## InSc2Ni (P4/mmm)
PBEsol+DMFT results
largest persistent d-electron local moment in the paramagnet: 0.077 Bohr magnetons
max. instantaneous d moment: 1.010 Bohr magnetons
mass enhancement factor: 1.108

## C20H16Br4FeS8Se8 (P-1)
HSE06+D3(BJ) results
highest spin moment of any atom: 4.001 Bohr magnetons

## CuNbO3 (#12), uniaxial strain ε = +1.5% along [100]
GGA-PBEsol results
cell volume per atom: 13.9 Å3/atom
measured: unstrained CuNbO3 (C2/m): volume = 13.54 Å³/atom (diffraction)

## C12H10Cl2ZnN2O4 (P-1)
HSE06+D3 results
length of lattice vector a: 3.607 Å
unit-cell parameter b: 6.590 Å
c: 14.02 Å
D_calc: 1.951 g cm⁻³
mean nearest-neighbour distance: 1.253 Å

## Cr2MnSe6Si (#146), (0001) in-plane biaxial strain of -1%
MACE-MPA-0 (machine-learned potential) results
cell volume per atom: 20.2 Å3/atom

## AlRuTi (#38), uniaxial strain ε = +1.5% along [001]
PET-OMAD-S (machine-learned potential) results
cell volume per atom: 15.1 Å3/atom

## InRe5 (#65)
optB88-vdW results
cell volume per atom: 15.8 Å3/atom

## C16H10ZnN4O2 (#2), under 2 GPa
HSE06+D3(BJ) results
calculated smallest direct gap: 3.299 eV
orientationally averaged effective hole mass (harmonic average): 1.792 m₀

## GdCr4C4 (I4/m)
r²SCAN results
remark: doubtful
heat of formation: -0.17 eV atom⁻¹

## CaFeH6Sr (#216)
DFT-LDA results
calculated smallest direct gap: 1.120 eV

## Ag2Al2S3Se (#12)
GGA-PBEsol results
average distance from the Ag site to its 5 nearest neighbors: 3.028 Å

## AgGa2MnTe4 (#121)
r²SCAN results
remark: without LO-TO splitting
highest optical phonon frequency at Γ: 188 cm⁻¹

## BaGe2O3 (#15), under 2 GPa
r²SCAN results
median photon energy hν for optical transitions: 6.110 eV

## Al5Nb (#155)
HSE results
remark: without LO-TO splitting
highest optical phonon frequency at Γ: 387 cm⁻¹

## LiBa2AgAs2 (P-6m2)
GGA-PBEsol results
bulk elastic modulus: 46 GPa

## CdF6MgTl2 (#123)
PET-MAD-S 1.6 (machine-learned potential) results
minimum optical phonon frequency ω_min at the Γ point (imaginary modes negative): 31.99 cm⁻¹